First-principles data

We ran HSE06 on ordered MgP0.5Sb1.5 (Cmc2_1) and found that its theoretical smallest direct gap is 0.911 eV and its hole mass (harmonic mean over directions) is 0.187 m_e.
When YSeI (Pmmn) is calculated with HLE16, the theoretical smallest direct gap is 2.969 eV.
When hexagonal MoTe2 (-1% uniaxial strain along [0001]) is calculated with HSE06, the theoretical smallest direct gap is 1.388 eV. Experiment gives unstrained MoTe2 (P63/mmc) a smallest direct gap of 1.03 eV (room-temperature photoluminescence).
We ran B1WC on AlGa2N2P (Imm2) and found that its theoretical smallest direct gap is 1.230 eV.
When CdHg3Se2STe (Cm) is calculated with HSE12, the theoretical smallest direct gap is 0.495 eV.
When As2MgZn2 (P-3m1) (on the lattice of MgZn2P2) is calculated with HSE06, the theoretical smallest direct gap is 1.915 eV.
When MgSSeZn (Pmm2) (+1% biaxial strain in the (001) plane) is calculated with r²SCAN, the theoretical smallest direct gap is 2.638 eV.
We ran HSE06 on HNTi (F-43m) (on the lattice of ZrNH) and found that its theoretical smallest direct gap is 1.403 eV.